Simulation summary

Calculations on rhombohedral BeCdSSe (space group R3m) with r2SCAN meta-GGA yield an E_form of -0.7 eV/atom.

With r2SCAN meta-GGA, we obtain for tetragonal MgAgBi (space group P4/nmm) an E_form of -0.1 eV/atom.

With r2SCAN meta-GGA, we obtain for orthorhombic Sn₂GeSi (space group Pmm2) (at 2 GPa) a lattice parameter along the a axis of 4.194 angstrom, a unit cell dimension b of 4.250 angstrom, a c of 6.053 angstrom, a density ρ of 5.205 g/cm3, a mean NN distance of 2.530 angstrom and a shortest Si–neighbor distance in the first coordination shell of 2.461 angstrom.

Calculations on orthorhombic indium(II) sulfide (space group Pnnm) (-0.5% biaxial strain in the (100) plane) with r2SCAN+rVV10 yield a V/N of 24 Å^3/atom. Experimentally, unstrained InS (Pnnm) has a volume of 23.29 Å³/atom (diffraction).